When trigonal LaCa4Sr2 (P3m1) is calculated with r2SCAN+SOC (remark: doubtful: it includes the strain energy of another functional's geometry), the energy of formation is 0.06 eV/atom.
As measured, Mg2Si (Fm-3m) has a formation enthalpy of -67 kJ/mol. When anticotunnite Mg2Si is calculated with HSE (remark: doubtful: it includes the strain energy of another functional's geometry), the energy of formation is -0.11 eV/atom.
When Ta7In (Cmmm) is calculated with PET-MAD-S 1.6 (machine-learned potential), the energy of formation is 0.00 eV/atom.
We ran DFT-LDA on Sc7BiO4S8 (I4mm) (remark: doubtful: it includes the strain energy of another functional's geometry) and found that its energy of formation is -2.45 eV/atom.
When tetragonal Ga5FeRu4 (P4/mmm) is calculated with r²SCAN (remark: doubtful), the energy of formation is -0.26 eV/atom.
We ran GGA-PBEsol on BaPdAgZn (R3m) and found that its energy of formation is -0.38 eV/atom.
When monoclinic NiVGe (P21/m) is calculated with r2SCAN+rVV10, the energy of formation is -0.32 eV/atom.
When Sr2Cu2ZnO2S2 (I4/mmm) is calculated with vdW-DF-cx, the energy of formation is -1.72 eV/atom.
We ran optB88-vdW on a freestanding sheet of monoclinic ReWTaS6 (Cm) (1 layer) (remark: doubtful: it includes the strain energy of another functional's geometry) and found that its energy of formation is -0.99 eV/atom.
We ran r²SCAN on K2Hf2BrCl5 (Amm2) and found that its energy of formation is -1.70 eV/atom.
When tetragonal Zn4Ag4Au5 (I4/m) is calculated with r²SCAN, the energy of formation is -0.13 eV/atom.
When Hf5ZrZn2P2 (Cm) is calculated with GGA-PBEsol, the energy of formation is -0.62 eV/atom.